Computed values

crystal  symmetry  case  measured  theory  remark  result
Ti2CrCN2  Immm  (010) surface, 8.3 Å film  -  HSE  -  DOS near EF (about ±0.2 eV) 0.171 states/eV per atom; spin polarization around the Fermi energy 6.10 %; largest local magnetic moment (spin contribution) 2.910 μB
(10-10) PdZrSi surface  P-62m  22.8 Å film  -  HSE  -  DOS near EF (about ±0.2 eV) 0.315 states/eV per atom
RuNi4  I4/m  -  -  PET-OMat-S (machine-learned potential)  -  E_form 0.07 eV/atom
In6AuCuPt4La6  P-62m  -  -  WC  doubtful: it includes the strain energy of another functional's geometry  E_form -0.84 eV/atom
LaY3Hf2Zr2O14  C2/m  -  -  r²SCAN  -  E_form -3.89 eV/atom
δ-MoN  P63mc  -  -  DFT-LDA  -  DOS near EF (about ±0.4 eV) 0.391 states/eV per atom
Sn3S4Se2  R3  sheet, 3 layers  -  DFT-LDA  -  calculated energy gap 0.83 eV
(010) Sc6Sb5Te surface  C2/m  18.5 Å film  -  vdW-DF3-opt1  -  DOS near EF (about ±0.2 eV) 0.407 states/eV per atom
scheelite-type MoCaO4  I41/a  substitutional K on the Mo site (K_Mo), 1 in 8  -  DD-RSH-CAM  -  calculated energy separation between the highest filled and lowest empty states 0.000 eV; total magnetic moment per cell 3 μB; largest local magnetic moment (spin contribution) 0.586 μB
Zr2Sc3N4  R-3m  -  -  SevenNet-l3i5 (machine-learned potential)  -  C44 56.80 GPa; polycrystalline Poisson's ratio ν (Hill average) 0.293; polycrystalline longitudinal elastic wave velocity vl 7.084 km s⁻¹; transverse elastic wave velocity in the polycrystal 3.835 km s⁻¹; elastic Debye temperature θD 535.6 K
HgZnSSe  R3m  (11-20) surface, 8.1 Å film  -  r²SCAN  -  mean NN distance 2.394 angstrom; slab thickness between the outermost nuclei 7.055 angstrom; separation of the closest pair of atoms 2.291 angstrom
(11-20) AgYOSe surface  R-3m  3.9 Å film  -  GGA-PBEsol  -  surface energy σ 0.59 J/m^2
Mn5Ni  P-62m  -  -  GGA-PBEsol  -  DOS near EF (about ±0.2 eV) 1.281 states/eV per atom; Voigt–Reuss–Hill shear modulus 132.2 GPa; isotropic Young's modulus in the Voigt–Reuss–Hill (VRH) scheme 346.2 GPa; C11 470.3 GPa; C12 254.1 GPa; C13 178.6 GPa
Nb2Ti3CN4  C2/m  -  -  GGA-PBEsol  -  DOS near EF (about ±0.4 eV) 0.396 states/eV per atom
CaPdAuAg  I-4m2  Co substituting for Au, 1 in 8  -  GGA-PBEsol  -  DOS near EF (about ±0.4 eV) 0.366 states/eV per atom; spin polarization around the Fermi energy -26.07 %; total magnetic moment per cell 1.414 μB; largest local magnetic moment (spin contribution) 1.592 μB
(100) Ga2CuHf2 surface  P4/mbm  6.3 Å film  -  GGA-PBEsol  -  surface energy σ 2.15 J/m^2
FeTi4  I4/m  -  -  r²SCAN  -  E_form -0.06 eV/atom
ZnTe  R-3m  -  ZnTe (F-43m): electron mass 0.13 m_e  rVV10  -  electron effective mass 0.11 m_0
Ta4Al5  I4/mmm  Zn substituting for Al (next to 8 Al and 4 Ta), 1 in 15  -  r²SCAN  -  DOS near EF (about ±0.4 eV) 0.366 states/eV per atom
chalcopyrite InAgTe2  -  substitutional W on the In site (W_In), 1 in 8  -  GGA-PBEsol  -  total magnetic moment per cell 1.074 μB; largest local magnetic moment (spin contribution) 0.634 μB
Cu6PtPdCd2Mg2  R3m  -  -  BEEF-vdW  -  DOS near EF (about ±0.4 eV) 0.306 states/eV per atom
(001) Al3Co2 surface  I4/mmm  14.1 Å film  -  HSE  -  calculated energy gap 0.00 eV
Mo3B2  P4/mbm  substitutional As on the Mo site (As_Mo) (6-fold site), 1 in 18  -  PET-OMat-S (machine-learned potential)  -  ΔE_sub 3.09 eV
(010) NiSiSe surface  Pca21  11.4 Å film  -  BEEF-vdW  -  valence band maximum below the vacuum level 5.47 eV